At the DFT (PBEsol) level, Pb1 Se1 Sn1 Te1 [R3m] shows a cell parameter a of 4.380 Å, a lattice parameter c of 21.45 Å, a ρ_calc of 7.442 g/cm³, an average nearest-neighbour interatomic distance of 3.046 Å and a shortest nearest-neighbor distance of 2.982 Å.
At the DFT (PBEsol) level, ordered Hf0.5Zr0.5N [P4/mmm] (-0.8% biaxial strain in the (001) plane) shows a cell parameter a of 3.173 Å and a lattice parameter c of 4.540 Å.
According to DFT (PBEsol), substitutional Mg on the Cd site in Cd1 Ga2 Pd1 Sr1 [Cmme] (substituted fraction x = 1/6) has a cell parameter a of 6.222 Å, a cell parameter along the b axis of 6.238 Å, a lattice parameter c of 10.93 Å, a doped-site bond distance d_avg, averaged over the 8 nearest neighbours of 2.952 Å and an atomic volume change ΔΩ/Ω_0 of 0.169 %.
At the DFT (PBE) level, substitutional Al on the Si site in Ge1 Ni1 Pd1 Si1 [Pmn21] (substituted fraction x = 1/8) shows a cell parameter a of 3.455 Å, a cell parameter along the b axis of 5.557 Å, a lattice parameter c of 6.047 Å, a doped-site bond distance d_avg, averaged over the 8 nearest neighbours of 2.596 Å and an atomic volume change ΔΩ/Ω_0 of 0.311 %.
At the PBE+D3(BJ) level, Ge substituting for Sb (5-fold site) in Sb2Se3 [Pnma] (1 in 16) shows a cell parameter a of 11.84 Å, a cell parameter along the b axis of 3.967 Å, a lattice parameter c of 11.18 Å, a doped-site bond distance d_avg, averaged over the 5 nearest neighbours of 2.848 Å and an atomic volume change ΔΩ/Ω_0 of -0.332 %.
According to PBE+D3(BJ), Sb substituting for Te (site 1 of 4) in W3MoSe4Te4 [Cm] (25% Sb) has a cell parameter a of 27.62 Å, a cell parameter along the b axis of 3.348 Å, a lattice parameter c of 5.808 Å, a doped-site bond distance d_avg, averaged over the 3 nearest neighbours of 2.790 Å and an atomic volume change ΔΩ/Ω_0 of -1.024 %.
According to DFT (PBE), substitutional Pd on the Co site in B2 CoFe [Pm-3m] (12.5% Pd substitution) has a cell parameter a of 2.870 Å, a doped-site bond distance d_avg, averaged over the 8 nearest neighbours of 2.547 Å and an atomic volume change ΔΩ/Ω_0 of 3.006 %.
According to DFT (PBE), substitutional B on the Si site in ordered Ge0.5Si0.5O2 [P21] (substituted fraction x = 1/4) has a cell parameter a of 5.002 Å, a cell parameter along the b axis of 5.013 Å, a lattice parameter c of 6.984 Å, a doped-site bond distance d_avg, averaged over the 4 nearest neighbours of 1.466 Å and an atomic volume change ΔΩ/Ω_0 of -5.654 %.
According to DFT (PBEsol), substitutional Ga on the Fe site in full-Heusler Co2FeAl (substituted fraction x = 1/8) has a cell parameter a of 5.630 Å, a doped-site bond distance d_avg, averaged over the 8 nearest neighbours of 2.462 Å and an atomic volume change ΔΩ/Ω_0 of 0.249 %.
At the PBE+D3(BJ) level, substitutional Si on the Ga site (site 3 of 3) in ordered In0.25Ga0.75Se [Cm] (16.7% Si substitution) shows a cell parameter a of 16.07 Å, a cell parameter along the b axis of 3.843 Å, a lattice parameter c of 6.660 Å, a doped-site bond distance d_avg, averaged over the 4 nearest neighbours of 2.450 Å and an atomic volume change ΔΩ/Ω_0 of -0.982 %.
According to DFT (PBE), Mg substituting for Hg (site 2 of 2) in ZnHgS2 [Cm] (1 in 9) has a cell parameter a of 6.972 Å, a cell parameter along the b axis of 12.09 Å, a lattice parameter c of 6.589 Å, a doped-site bond distance d_avg, averaged over the 4 nearest neighbours of 2.504 Å and an atomic volume change ΔΩ/Ω_0 of -0.784 %.
According to DFT (PBEsol), cubic Rb2KFeF6 has a cell parameter a of 8.853 Å. In the lab, it shows a = 8.869 Å (293 K, diffraction).
According to DFT (PBE), Pt1 Sn4 [Ccce] has a cell parameter a of 6.538 Å, a cell parameter along the b axis of 11.59 Å and a lattice parameter c of 6.532 Å. When Pt1 Sn4 (Ccce) is measured, a = 6.421, b = 11.359, c = 6.377 Å (orthorhombic Pt1 Sn4 type, single crystal, 300 K, Ccca setting, single-crystal X-ray diffraction, on the paper's own axes).
According to DFT (PBEsol), Ag1 Br2 Cu1 [P-4m2] has a cell parameter a of 4.047 Å and a lattice parameter c of 6.115 Å.
At the DFT (PBE) level, Ge3 N8 Zr3 [C2] shows a cell parameter a of 9.752 Å, a cell parameter along the b axis of 7.583 Å and a lattice parameter c of 6.843 Å.
At the DFT (PBEsol) level, substitutional Ta on the Hf site in Hf1 Nb1 O4 [P-4m2] (substituted fraction x = 1/4) shows a cell parameter a of 3.539 Å, a lattice parameter c of 5.075 Å, a doped-site bond distance d_avg, averaged over the 4 nearest neighbours of 1.908 Å and an atomic volume change ΔΩ/Ω_0 of 0.573 %.